Calculated properties

DFT (PBEsol) gives ordered Sc0.5In0.25Al0.25N (R-3m, #166) (remark: without LO-TO splitting) an ω_max(Γ) of 674 1/cm.

SevenNet-0 (machine-learned potential) gives CdSiF6 (R-3, #148) (+2% biaxial strain in the (10-10) plane, other dimensions held) (remark: without LO-TO splitting) an ω_max(Γ) of 666 1/cm.

r2SCAN meta-GGA gives SrCdO2 (P3121, #152) (remark: without LO-TO splitting) an ω_max(Γ) of 538 1/cm.

HSE06 hybrid DFT gives Mn2B2Si (Cmmm) (remark: without LO-TO splitting) an ω_max(Γ) of 966 1/cm.

MACE-MPA-0 (machine-learned potential) gives BeCdZn2Se4 (R3m, #160) (remark: without LO-TO splitting) an ω_max(Γ) of 518 1/cm.

DFT (PBEsol) predicts that ordered BaZr0.5Ti0.5N2 (P4mm, #99) (remark: without LO-TO splitting) has an ω_max(Γ) of 767 1/cm.

HSE06 hybrid DFT gives YNiHgSi2 (I-4m2, #119) (remark: without LO-TO splitting) an ω_max(Γ) of 475 1/cm.

DFT (PBEsol) gives ZnO (P3m1, #156) (remark: without LO-TO splitting) an ω_max(Γ) of 539 1/cm. As measured, ZnO (P63mc) has a highest zone-centre phonon of 552 cm⁻¹ (the silent B1 mode, at 10 K, by inelastic neutron scattering, on a single crystal).